Task: estimate the DFT (PBEsol) result for Ba2CaIn2Sb4 in C2/m.
Answer: V/N 32.5 Å3/atom

Q: What does PET-OMat-S (machine-learned potential) give for CoRuCuAl<sub>2</sub> in Pmn2<sub>1</sub> (2/2 superlattice)?
A: The V/N is 12.6 Å3/atom.

Q: What does SevenNet-l3i5 (machine-learned potential) give for Hf2ZrTiC2Si2 in P1 (2 + 2 superlattice)?
A: The V/N is 14.7 Å3/atom.

Task: estimate the r2SCAN+SOC result for YAgGe in P63/mmc.
Answer: V/N 21.3 Å3/atom

Q: What does DFT (PBEsol) give for W<sub>2</sub>IrRh in Pmma (2/2 superlattice)?
A: The V/N is 14.6 Å3/atom.

Q: What does PET-MAD-S 1.6 (machine-learned potential) give for Na<sub>2</sub>SrCaSb<sub>2</sub> in P-4m2 (1/1 superlattice)?
A: The V/N is 34.9 Å3/atom.

Q: What does DFT (PBEsol) give for Cu<sub>4</sub>TiGeSe<sub>3</sub>S<sub>3</sub> in Cm (2/2 superlattice)?
A: The V/N is 19.5 Å3/atom.

Task: estimate the DFT (PBEsol) result for Mg<sub>4</sub>Co<sub>2</sub>Zn<sub>3</sub>Cd<sub>3</sub> in R-3m (2/2 superlattice).
Answer: V/N 16.9 Å3/atom

Q: What does PET-MAD-S 1.6 (machine-learned potential) give for HfLi<sub>2</sub>Ag<sub>2</sub>Hg in Cm (remark: doubtful: it relaxed to a cell whose proportions differ from the given one's by over 8%)?
A: The V/N is 18.0 Å3/atom.

Q: What does N12 give for Hf<sub>2</sub>MnNi<sub>2</sub> in Immm (remark: doubtful: it relaxed to a cell whose proportions differ from the given one's by over 8%)?
A: The V/N is 14.9 Å3/atom.

Task: estimate the EAM (force field) result for Co<sub>2</sub>PtCu<sub>3</sub> in Amm2.
Answer: V/N 11.7 Å3/atom

Q: What does DFT (r2SCAN) give for MoPd2 in I4/mmm?
A: The V/N is 14.9 Å3/atom.

Task: estimate the DFT (r2SCAN) result for LiYCu<sub>2</sub>P<sub>2</sub> in P-3m1.
Answer: V/N 15.0 Å3/atom

Task: estimate the PET-OMAD-S (machine-learned potential) result for A15 Mo<sub>3</sub>Si.
Answer: V/N 14.3 Å3/atom
Experimentally, Mo3Si (Pm-3n) has a volume of 14.58 Å³/atom (diffraction).

Task: estimate the rSCAN result for MgPbP2 in I-42d.
Answer: V/N 26.4 Å3/atom

Q: What does DFT (PBEsol) give for La<sub>2</sub>Ce<sub>2</sub>Au<sub>3</sub>Ga in Pmm2 (1/1 superlattice)?
A: The V/N is 25.6 Å3/atom.

Q: What does vdW-DF3-opt1 give for In<sub>2</sub>SeS in P2/m (1/1 superlattice) (remark: doubtful: it relaxed to a cell whose proportions differ from the given one's by over 8%)?
A: The V/N is 24.6 Å3/atom.

Q: What does hybrid DFT (HSE06) give for ZnSnGePAs in P1?
A: The V/N is 22.0 Å3/atom.

Task: estimate the DFT (r2SCAN) result for CrCu<sub>3</sub> in Pm-3m (remark: not the ground state; doubtful).
Answer: V/N 12.6 Å3/atom

Task: estimate the DFT (PBEsol) result for Pt<sub>2</sub>Ag<sub>5</sub>Au<sub>5</sub> in Pmma (2/2 superlattice).
Answer: V/N 16.4 Å3/atom

Q: What does DFT (r2SCAN) give for chalcopyrite CuInSe<sub>2</sub>?
A: The V/N is 24.6 Å3/atom.
As measured, it has a volume of 24.26 Å³/atom (diffraction).

Task: estimate the DFT (PBEsol) result for BaPdRuSi<sub>2</sub> in I-4m2.
Answer: V/N 20.0 Å3/atom

Q: What does PET-OMat-S (machine-learned potential) give for LaCoGa2Bi in P4/mmm?
A: The V/N is 23.2 Å3/atom.

Q: What does DFT (r2SCAN) give for ZrNbVMn in Pmma (2/2 superlattice)?
A: The V/N is 16.1 Å3/atom.

Q: What does r2SCAN+D3(BJ) give for NbSeS in P3m1 (2/2 superlattice)?
A: The V/N is 20.7 Å3/atom.

Q: What does PET-OMat-S (machine-learned potential) give for CsRbZn2SbP in P-3m1 (2 + 2 superlattice)?
A: The V/N is 32.4 Å3/atom.

Q: What does r2SCAN+SOC give for Ta2Ti2WRu3 in P4/mmm (4 + 4 superlattice)?
A: The V/N is 15.4 Å3/atom.

Task: estimate the DFT (r2SCAN) result for SrMgO4 in C2.
Answer: V/N 12.2 Å3/atom

Q: What does rev-vdW-DF2 give for RbTlF2 in Pmma (4 + 4 superlattice)?
A: The V/N is 22.8 Å3/atom.

Q: What does AM05 give for AlB2-type MgB<sub>2</sub>?
A: The V/N is 9.6 Å3/atom.
In the lab, it shows a volume of 9.68 Å³/atom (diffraction).

Task: estimate the rVV10 result for HfVS<sub>4</sub> in P-3m1.
Answer: V/N 20.4 Å3/atom

Q: What does MACE-MPA-0 (machine-learned potential) give for Fe3N in P6322?
A: The V/N is 10.2 Å3/atom.
Experiment gives it a volume of 10.58 Å³/atom (diffraction).